Calculated properties

tetragonal Rb2FeF5 (P4/mmm), -1.5% [001] uniaxial strain / r²SCAN / magnetic moment: 0.0 μB/atom
D022 VPt3 / optPBE-vdW / magnetic moment: 0.2 μB/atom [lab value: saturation moment per atom = 0.025 μB (4.2 K, high-field magnetization to 150 kOe)]
hexagonal Ni7Ag2 (P-62m) / r²SCAN / magnetic moment: 0.5 μB/atom
tetragonal MnRu2PtNi4 (P4/mmm) / PBEsol+SOC / magnetic moment: 0.2 μB/atom
trigonal TiReS4 (P-3m1) / r²SCAN / magnetic moment: 0.0 μB/atom
rhombohedral LiOsF6 (R-3) / HSE / magnetic moment: 0.4 μB/atom
tetragonal Fe3CoPd2Ni6 (P4mm) / HSE / magnetic moment: 1.5 μB/atom
monoclinic NbMn2Te6 (C2/m) / HSEsol / magnetic moment: 0.7 μB/atom
orthorhombic NiNO2F6 (Cmmm) / rev-vdW-DF2 / magnetic moment: 0.1 μB/atom
tetragonal Co8Pt (I4/mmm) / HLE17 / magnetic moment: 1.6 μB/atom
orthorhombic Sc3FeO6 (Cmc21), spin-polarized, FM / Hartree-Fock / magnetic moment: 0.5 μB/atom
orthorhombic Cr2Te2BrI (Pmm2), spin-polarized, FM / MS0 / magnetic moment: 1.0 μB/atom
tetragonal EuAgAl3 (I4mm) / PBEsol+SOC / magnetic moment: 1.4 μB/atom
tetragonal Ca2VO4 (I4/mmm) / TASK / magnetic moment: 0.1 μB/atom
TaFeIrNi (Pmmm) / HSE03 / magnetic moment: 0.5 μB/atom
orthorhombic Rh3Cu2Ag2 (Cmcm) / r²SCAN / magnetic moment: 0.1 μB/atom
cubic TiTaFeIr (F-43m) / BLYP / magnetic moment: 0.4 μB/atom
Fe6AlGe2 (P-62m) / PBEsol+SOC / magnetic moment: 1.3 μB/atom
tetragonal HfCr2In (P4/mmm) / AM05 (remark: not the ground state) / magnetic moment: 1.1 μB/atom
hexagonal VSe2 (P63mc), at the lattice parameters of TaSe2 / DFT-LDA / magnetic moment: 0.3 μB/atom
tetragonal Ti8CoPd3 (P4/mmm), +3% (110) biaxial strain / r²SCAN / magnetic moment: 0.1 μB/atom
trigonal TlCdCrBr6 (P312) / rSCAN / magnetic moment: 0.3 μB/atom
hexagonal Y2TiAu6 (P6/mmm) / r²SCAN / magnetic moment: 0.2 μB/atom
tetragonal YMnCuP2 (I-4m2) / MS1 (remark: not the ground state) / magnetic moment: 0.4 μB/atom
orthorhombic Mn2Fe3Pt2Ni (Pmm2), at a pressure of 9 GPa / r²SCAN (remark: not the ground state) / magnetic moment: 2.3 μB/atom
UO2Br (Cmcm) / optB86b-vdW+U / magnetic moment: 0.2 μB/atom
tetragonal UOsGa5 (P4/mmm), +3% equibiaxial strain in (100), other strain components zero / GGA-PBEsol / magnetic moment: 0.0 μB/atom
rhombohedral ScNiO3 (R3c) / MGGAC / magnetic moment: 0.2 μB/atom
tetragonal CrNi (P4/mmm), at the lattice parameters of CrPt / DFT-LDA / magnetic moment: 0.0 μB/atom
cubic Mn3Si (Pm-3n) / MS-B86bl / magnetic moment: 0.5 μB/atom
rhombohedral CuCrTe2 (R-3m), at a pressure of 6 GPa / r²SCAN (remark: doubtful: it relaxed to a cell whose proportions differ from the given one's by over 8%) / magnetic moment: 0.8 μB/atom
monoclinic Li2GdZn9 (C2/m) / PBE+U / magnetic moment: 0.0 μB/atom